| Compound | Space group | Theory | Volume [Å³ per atom] | lab value |
|---|---|---|---|---|
| monoclinic SrNiPuO6 | C2/c | r2SCAN+U | 14.2 | - |
| La8Ti | I4/mmm | DFT (r2SCAN) | 34.7 | - |
| tetragonal NbVMn2 | P4/mmm | DFT (r2SCAN) | 14.4 | - |
| monoclinic Ni4GeSi3 | P2_1/m | DFT (r2SCAN) | 12.2 | - |
| Ca7Sn6 | Pnma | DFT (r2SCAN) | 30.7 | - |
| monoclinic Pb7V4O8F18 | P2_1/c | DFT (r2SCAN) | 13.9 | volume 13.87 Å³/atom (100 K, diffraction) |
| cubic HfPd3 | Pm-3m | DFT (r2SCAN) | 15.8 | HfPd3 (P63/mmc): volume 15.57 Å³/atom (diffraction) |
| Sr2YInTe5 | Cmc21 | r2SCAN+rVV10 | 33.9 | - |
| monoclinic CaYAu6 | C2/m | DFT (r2SCAN) | 19.9 | - |
| Cs3Sn2I9 | P-3m1 | r2SCAN+rVV10 | 43.9 | - |
| CsPtAtO6 | P312 | DFT (r2SCAN) | 18.8 | - |
| triclinic Sr2AtO6H | P1 | DFT (r2SCAN) | 14.3 | - |
| NiRhIr2 | C2/m | DFT (r2SCAN) | 13.3 | - |
| MgZn2-type TmRe2 | - | DFT (r2SCAN) | 18.1 | - |
| monoclinic C18H15FO | Pc | r2SCAN+rVV10 | 9.1 | - |
| ScNiRhAl | F-43m | DFT (r2SCAN) | 14.3 | - |
| monoclinic FePt7Cu4 | C2/m | DFT (r2SCAN) | 13.9 | - |
| tetragonal Y2Pt5Cu2Ga | P4/mbm | DFT (r2SCAN) | 16.6 | - |
| tetragonal Fr2CrI4 | I4/mmm | r2SCAN+U+rVV10 | 45.0 | - |
| Zr5AgBi3 | P63/mcm | DFT (r2SCAN) | 22.6 | - |
| Y2MgSnC | P4/mmm | DFT (r2SCAN) | 21.4 | - |
| monoclinic Zr2BeAs | P2_1/m | DFT (r2SCAN) | 17.0 | - |
| LiMnAs2O7 | P1 | r2SCAN+U | 11.6 | - |
| hexagonal TaMnGaC | P6_3mc | DFT (r2SCAN) | 13.2 | - |